Computed values

Compound; Symmetry; experiment; Functional; B_0 [GPa]
C2H20CuLi2N6O22P6; P-1; -; r²SCAN+rVV10; 34
Fe4GaSb12; Im-3; -; r²SCAN; 74
SrAgZnGe2; I-4m2; -; r²SCAN; 66
Mg4MnS5; C2/m; -; r²SCAN; 81
YAg2; I4/mmm; -; r²SCAN; 83
ThAs; Fm-3m; bulk modulus = 118 GPa (high-pressure X-ray diffraction); r²SCAN+rVV10; 109
LaIrC; P42/mmc; -; r²SCAN; 143
LaNi4Al6; P-6m2; -; r²SCAN; 126
ZnPtIrO6; P-31c; -; r²SCAN; 148
CuMgP2O7; P-1; -; r²SCAN; 123
Co6NiAs4; P-6m2; -; r²SCAN; 163
C12H11N3O5; P21; -; r²SCAN+rVV10; 15
C8H6N6NiZn; C2/c; -; r²SCAN+rVV10; 20
Ca2PdCuAl4; Amm2; -; r²SCAN; 60
Hg2TeBr3; P21/c; -; r²SCAN+rVV10; 21
Sc4Rh3Al; P4/mmm; -; r²SCAN; 127
YMnGa6; P4/mmm; -; r²SCAN; 80
SrMgFe(PO4)2; P-1; -; r²SCAN+U; 89
SrPrCuSe3; Pnma; -; r²SCAN+rVV10; 51
Hf2Ni3PdAl2; P3m1; -; r²SCAN; 167
Sr3Rh7Si2; R-3m; -; r²SCAN; 117
Zr5TiIn6; Immm; -; r²SCAN; 98
Pd6AgSb; P4/mmm; -; r²SCAN; 161
La2MgPd2; P4/mbm; -; r²SCAN; 66